Calculated properties

crystal & space group & case & functional & result & measured \\
\hline
CsCl-type FeAl & - & +2% uniaxial deformation along [110] & GGA-PBEsol & density of states within about 0.2 eV of the Fermi level 1.112 states/eV per atom; mean Fermi velocity 3.095 10⁵ m/s; spin polarisation near the Fermi level -74.27 %; largest spin moment on one atom 0.737 μB; energy relative to the unstrained cell 3.995 meV/atom; uniaxial stress, positive in tension 5.456 GPa & unstrained FeAl (Pm-3m): ordered moment 0 μB (for Fe) \\
Mg$_4$IrPtAl$_2$ & P-6m2, no. 187 & biaxial ε$_∥$ = +1%, (0001) plane & LDA & density of states within about 0.2 eV of the Fermi level 0.475 states/eV per atom & - \\